First-principles data

n = 2 Ruddlesden–Popper Sr3Ti2O7, (001) surface by r²SCAN → γ_surf 0.7 J/m²
BaZr4N6 in P2/c, (100) surface by r²SCAN (remark: may be polar) → γ_surf 1.8 J/m²
Zn2Ga2S5 in P1 by HSE → theoretical direct gap E_g^dir 2.84 eV, theoretical E_g (with SOC) 2.80 eV
BaAl2Te4 in I422 by HSE → theoretical band gap 2.2 eV
Zr in Cmcm by r²SCAN → density ρ 6.50 g/cm³, formation energy with respect to competing phases 49 meV per atom, energy of cohesion 5.64 eV/atom, DOS at E_F 1.19 per eV per atom [measured: Zr (α, P63/mmc): density = 6.5 g/cm³, cohesive energy = 141.6 kcal/mol, or 6.14 eV per atom (standard sublimation enthalpy)]
Ta5N6 in P63/mcm by r²SCAN → elongation of the Wulff polyhedron 1, flatness of the minimum-surface-energy crystal shape 1.02, average surface energy of the equilibrium crystal shape 2.18 J/m², formation energy of a 5-nanometer particle -1.120 eV/atom, sphericity (Wulff construction) 0.95
AgCu9Be5Si5Te20 in I-4, H_i defect by r2SCAN+rVV10, against HSE06's band edges → donor transition level below the conduction band minimum 1.05 eV, acceptor ionization energy 0.37 eV, trap depth of the deepest defect level, relative to the nearest band edge 0.37 eV, formation energy of interstitial H⁺ with the Fermi level at the valence band maximum 1.53 eV
Mg11InSe8S4 in P1, (10-1) surface by r²SCAN (remark: may be polar) → γ_surf 0.6 J/m²
Al2SbAs in P63mc by r2SCAN+rVV10 → mean atomic volume 26 Å³/atom
NiIrSb2 in P-3m1 by optB86b-vdW → formation energy from the elements -0.2 eV/atom
K2Hf2SnO7 in Pnma by r²SCAN → rigidity modulus 48 GPa, Young's modulus E 123 GPa
SrCa2Cd2S5 in R3m by r2SCAN+rVV10 → ε_static (point-charge screening) 15.0
SrCuAs in P63/mmc by r²SCAN → rigidity modulus 47 GPa, Young's modulus E 112 GPa
SnMoO2 in C2/m, (001) surface by RPBE (remark: on the Sn side of (001), nearest to Sn) → dissociative chemisorption energy of CO2 with fragments on neighbouring sites at the RPBE level 1.36 eV
Mg13Cd7Zn14GeSe35 in P1 by HSEsol → density ρ 4.62 g/cm³
CsY2CuSe4 in Cmcm by r2SCAN+rVV10 → mean atomic volume 27 Å³/atom
CuHf2BTe2 in P3m1 by r²SCAN → density ρ 9.29 g/cm³, formation energy with respect to competing phases 235 meV per atom, energy of cohesion 5.14 eV/atom, DOS at E_F 0.28 per eV per atom
KSr4GaAs2Te3 in P42/m, (120) surface by r2SCAN+rVV10 → VBM depth below vacuum 3.7 eV
Y2GaVO6 in P21/c, (21-1) surface, slab: large by the study of adsorption in HSE06 (starting from r2SCAN's structures) → hydrogen adsorption energy calculated with the HSE06 hybrid functional -0.19 eV
HfGe4O10 in C2/m by GGA-PBEsol → formation energy from the elements -2.0 eV/atom
AgMgBeAlTe4 in Pc by a search for surface states (r2SCAN+rVV10) (remark: may differ on a face or cut of like energy) → theoretical total in-gap energy width of surface states 0.00 eV, theoretical in-gap extent of occupied surface states above the bulk VBM 0.00 eV, theoretical energy depth to which empty surface states extend into the bandgap 0.00 eV
Cs3VMo2(SO4)6 in P-1 by r2SCAN+U (remark: the magnetic order is undecided) → net spin moment 0.2 Bohr magnetons per atom
Ti7O13 in C2/m by r²SCAN → bulk modulus B_0 172 GPa
RuGa2 in Fddd by r²SCAN → formation energy from the elements -0.4 eV/atom [measured: formation enthalpy = -123 kJ/mol (give or take 0.017, by direct synthesis calorimetry)]